Within DFT-PBEsol, Al3B3N8Sc2 (space group Pm) is found to have a calculated electronic band gap of 1.99 eV. A7 Sb was studied in DFT-PBE (remark: doubtful), where its electronic DOS in a window of about ±0.4 eV centered on the Fermi energy equals 0.179 states/eV per atom. BaF4MnO (space group Fdd2) was studied in DFT (r2SCAN), where its highest spin moment of any atom equals 2.680 Bohr magnetons. Within DFT-PBEsol, BaMg4Si3 (space group P4/mmm) is found to have a cell parameter a of 4.584 angstrom, a c-axis lattice parameter of 8.547 angstrom, a theoretical density of 2.948 g/cc and an avg. NN distance rNN of 2.754 angstrom. Experimentally, it has a = 4.612 Å. Within DFT (LDA), the manganese boride MnB4 (space group Immm) ((110)-layered antiferromagnetic order) is found to have a theoretical density of 4.654 g/cc and an avg. NN distance rNN of 1.758 angstrom. Measurements on MnB4 (monoclinic) find a density of 4.45 g/cm³ (theoretical density from lattice). Ag3PS4 (space group Pmn21) (+1.2% biaxial strain in the (001) plane) was studied in DFT (r2SCAN), where its electron band mass equals 0.25 m_e. Ag2TaNbO6 (space group R-3) (+2% uniaxial strain along [0001], other dimensions held) was studied in HSE06@PBE, where its calculated electronic band gap equals 3.40 eV. Within DFT-PBE, Si2CGe (space group R3m) (-0.5% uniaxial strain along [0001]) is found to have an electronic DOS in a window of about ±0.2 eV centered on the Fermi energy of 0.212 states/eV per atom. Within PW91, intermetallic TiWAl (space group Fmm2) (-2.4% axial strain along [010] at fixed cross-section) is found to have an electronic DOS in a window of about ±0.2 eV centered on the Fermi energy of 0.856 states/eV per atom, a strain energy per atom of 8.461 meV per atom and a σ (uniaxial, tension positive) of -6.955 GPa. Cu2Se (space group R-3m) was studied in DFT-PBEsol, where its V/N equals 19.9 Å^3/atom. When Cu2Se (F-43m) is measured, the volume is 16.60 Å³/atom (diffraction). Within PET-MAD-S 1.6 (machine-learned potential), SrCu2O3 (space group Cmmm) is found to have a V/N of 13.2 Å^3/atom. Within RPBE, ScAlN2 (space group I41/amd) (remark: doubtful: it includes the strain energy of another functional's geometry) is found to have a relative energy E_rel (reference: C2/m structure) of -12.15 meV per atom.